Simulation summary

| Compound | Space group | Method | Energy of formation [eV per atom] | lab value |
|---|---|---|---|---|
| YAl3N4 (yttrium aluminum nitride) | #156 | DFT-r2SCAN | -1.50 | - |
| AlLaS5Si | #14 | r2SCAN+rVV10 | -1.45 | - |
| SnVO2 | P21/c | r2SCAN+U+rVV10 | -1.90 | - |
| MnRu2 | Cmcm | DFT-r2SCAN | -0.02 | - |
| lithium borohydride | #84 | DFT-r2SCAN | -0.35 | LiBH4 (Pnma): formation enthalpy -190 kJ/mol, or -0.329 eV per atom (at 298 K, by solution calorimetry) |
| CuMoS2 | P-3 | r2SCAN+rVV10 | -0.66 | - |
| ScZn2Ge3 | R-3m | DFT-r2SCAN | -0.22 | - |
| Zn2WO5 (zinc tungsten oxide) | #63 | DFT-r2SCAN | -1.93 | - |